| Compound | Space group | System | observed | Theory | Remark | Result |
|---|---|---|---|---|---|---|
| cubic Ni4SnSiO8 | No. 216 | - | - | TM | - | net magnetization 0.57 Bohr magnetons per atom |
| tetragonal Ag2ZnHfTe4 | No. 121 | - | - | MS-PBEl | - | theoretical direct gap Eg,dir 0.947 eV |
| monoclinic HfZrSe2Te2 | No. 8 | biaxially strained by +1.5% in the (100) plane | - | r2SCAN+D3(BJ)-ATM | - | E_strained − E_unstrained 4.095 meV per atom; average of the two in-plane principal stresses (tension taken as positive) 1.576 GPa |
| orthorhombic CaCu2GeS4 | No. 23 | - | - | r2SCAN | - | volume per atom 20.4 Å³ per atom |
| hexagonal NiGaO3 | No. 194 | biaxially strained by -0.5% in the (11-20) plane | - | r2SCAN | - | minimum optical phonon frequency ω_min at the Γ point (imaginary modes negative) 70.61 cm^-1 |
| In3GaAl2P2As4 | P1 | - | - | PBEsol | doubtful | ε∞ (isotropic average) 11.69; direction-averaged n(0) 3.419 |
| anti-CdCl2-type diyttrium carbide | - | +4.5% shear, axes [11-20] and [1-100] | unstrained Y2C (R-3m): band gap 0 eV (metallic, no gap) | r2SCAN | - | theoretical E_gap 0.00 eV |
| cubic cesium hexachlororuthenate | No. 225 | - | - | PBEsol | - | max. Γ phonon freq. (computed cell) 326.8 cm^-1; maximum site-projected spin moment 1.308 Bohr magnetons |
| 3R-gallium(II) selenide | - | uniaxial strain ∥ [1-100]: +2% | unstrained GaSe (γ, R3m): highest zone-centre phonon 307.4 cm⁻¹ (single crystal, 298 K, A1 mode, Raman scattering) | LDA | without LO-TO splitting | maximum zone-center phonon frequency (no LO-TO splitting) 308 cm^-1 |
| BaZn | Pm-3m | - | - | BLYP | doubtful: it relaxed to a cell whose proportions differ from the given one's by over 8% | bulk resistivity × MFP, basal plane 13.70 10⁻¹⁶ Ω m²; ρλ figure of merit for c-axis transport 12.63 10⁻¹⁶ Ω m² |
| Mg2Sc3Ag | P4/mmm | - | - | r2SCAN+D3(BJ)-ATM | - | volume per atom 21.7 Å³ per atom |
| monoclinic ordered Hg0.75Zn0.25Te | No. 6 | uniaxial strain ∥ [100]: -1.2% | - | r2SCAN | - | maximum first-shell Te–neighbour separation r_max 2.866 Å; average lateral strain 0.310 % |
| PtGaSi | F-43m | - | - | LDA | - | volume per atom 16.2 Å³ per atom |
| 27R-SiC | R3m | +2% uniaxial strain along [0001], other dimensions held | unstrained SiC (3-layer polytype, F-43m): highest zone-centre phonon 795 cm⁻¹ (Raman) | r2SCAN | without LO-TO splitting | maximum zone-center phonon frequency (no LO-TO splitting) 927 cm^-1 |
| AgMn2GaTe4 | I-42m | on the lattice of AgMn2InTe4 | - | HSE06 | - | net magnetization 0.00 Bohr magnetons per atom |
| Sr4ZnIn | P4/mmm | - | - | HSE06 | - | electronic DOS in a window of about ±0.2 eV centered on the Fermi energy 0.691 states/eV per atom |
| monoclinic GaAl3N2As2 | No. 8 | - | - | LDA | - | electronic DOS in a window of about ±0.2 eV centered on the Fermi energy 0.047 states/eV per atom |
| Hf2MoPt | P4/mmm | - | - | TM | - | E_form -0.62 eV atom⁻¹ |
| tetragonal In2Ga2AlN5 | No. 119 | - | - | HSE06 | - | theoretical E_gap 1.97 eV |
| MnAl2S2Se2 | P1 | - | - | r2SCAN+rVV10 | - | E_form -1.15 eV atom⁻¹ |
| cubic Hf3ZrCN3 | No. 221 | biaxially strained by -0.8% in the (110) plane | - | PET-OMat-S (machine-learned potential) | - | volume per atom 11.9 Å³ per atom |
| trigonal LaMn2O6 | No. 162 | - | - | HSE06 | - | theoretical E_gap 0.00 eV |
| tetragonal CdIn2SnAs4 | No. 121 | - | - | SG4 | - | volume per atom 28.0 Å³ per atom |
| CdZr3N | Pmmm | - | - | HSE06 | - | volume per atom 18.6 Å³ per atom |
| trigonal diphosphorus triselenide | No. 164 | - | - | r2SCAN+rVV10 | - | E_form 0.09 eV atom⁻¹ |
| cubic MnCoNiTl | No. 216 | constrained to the MnCoNiSn lattice | - | PBEsol | - | electronic DOS in a window of about ±0.2 eV centered on the Fermi energy 0.502 states/eV per atom; average band velocity magnitude at EF 4.362 10⁵ m/s; electron spin polarization in an energy window around EF -9.76 %; maximum site-projected spin moment 3.362 Bohr magnetons |
| monoclinic Ga4AlP2BiSb2 | No. 8 | - | - | r2SCAN | - | average bond length from Sb to its 4 closest atoms 2.627 Å; average bond length from Bi to its 4 closest atoms 2.691 Å |
| rhombohedral niobium monoxide | No. 166 | - | - | WC | - | electronic DOS in a window of about ±0.2 eV centered on the Fermi energy 0.462 states/eV per atom; average band velocity magnitude at EF 7.289 10⁵ m/s |
| trigonal ordered Sn0.5Ge0.5C3 | No. 156 | - | - | PBEsol | - | electronic DOS in a window of about ±0.2 eV centered on the Fermi energy 0.221 states/eV per atom |
| MgMnCo2 | P4/mmm | -0.75% biaxial strain in the (001) plane | - | r2SCAN+SOC | - | net magnetization 1.02 Bohr magnetons per atom |
| BaMg2AgIn | I4mm | - | - | LDA | - | E_form -0.28 eV atom⁻¹ |
| GaAl3As2Sb2 | P3m1 | +2.25% shear strain between [0001] and [11-20] | - | r2SCAN | - | E_strained − E_unstrained 1.216 meV per atom; shear stress component 0.664 GPa |